We ran hybrid DFT (HSE06) on ordered Hg0.4Cd0.6Se0.8Te0.2 in #44 and found that its V/N is 30.4 Å^3/atom. We ran hybrid DFT (HSE06) on Sr5Bi2OTe in #123 (fixed Sr5Bi2OSe cell) and found that its bulk modulus B is 45 GPa. We ran r2SCAN+D3(BJ) on rhombohedral elemental selenium in #148 and found that its average electron effective mass is 0.43 m_e. We ran DFT (r2SCAN) on TiW3C2N2 in #156 and found that its heat of formation is -0.42 eV/atom. We ran DFT (r2SCAN) on Fe7Co in #47 and found that its V/N is 11.6 Å^3/atom. We ran DD-RSH-CAM on MgHg2Zn3Te6 in Pmm2 (at 2 GPa) and found that its computed VBM–CBM gap is 1.58 eV. We ran DFT (PBEsol) on beta-SrSi2 in I41/amd and found that its V/N is 22.0 Å^3/atom. When SrSi2 (I41/amd) is measured, the volume is 22.63 Å³/atom (diffraction). We ran PET-OMAD-S (machine-learned potential) on NbVO5 in #9 (+2% uniaxial deformation along [010]) and found that its V/N is 11.3 Å^3/atom.